Simulation summary

| Formula | Space group | Case | Method | Volume [Å³/atom] | experimental value |
|---|---|---|---|---|---|
| Hf3Pt | Pm-3n | - | r2SCAN-L | 19.6 | - |
| Pd2Co7 | P-62m, hexagonal | - | PET-OMat-S (machine-learned potential) | 12.1 | - |
| RuTa | Imma, orthorhombic | - | r²SCAN | 15.9 | RuTa (P4/mmm): volume = 15.37 Å³/atom (diffraction) |
| PdBaSiGe2 | I4mm, tetragonal | +2.25% biaxial strain in the (001) plane | r²SCAN | 21.6 | - |
| Ta2ScLuN4O2 | Fmm2, orthorhombic | - | MACE-MPA-0+D3(BJ) (machine-learned potential) | 12.1 | - |
| NbAs | Cmcm | - | SevenNet-0 (machine-learned potential) | 17.6 | NbAs (I41md): volume = 17.39 Å³/atom (diffraction) |
| HfZr2TaTe8 | C2/m | - | r2SCAN+rVV10 | 29.9 | - |
| Sc4CoCu3 | P4/mmm | - | HSE06 | 17.2 | - |
| NaGaPH | P63mc | - | r²SCAN | 17.0 | - |
| GaInSbAs | Pm, monoclinic | - | LDA | 27.7 | - |
| PtCoRuV | Pmmm, orthorhombic | - | r²SCAN | 12.8 | - |
| Mn3Si (trimanganese silicide) | Pm-3n, cubic | at 6 GPa | SevenNet-0 (machine-learned potential) | 10.7 | Mn3Si (Fm-3m) at ambient pressure: volume = 11.71 Å³/atom (diffraction) |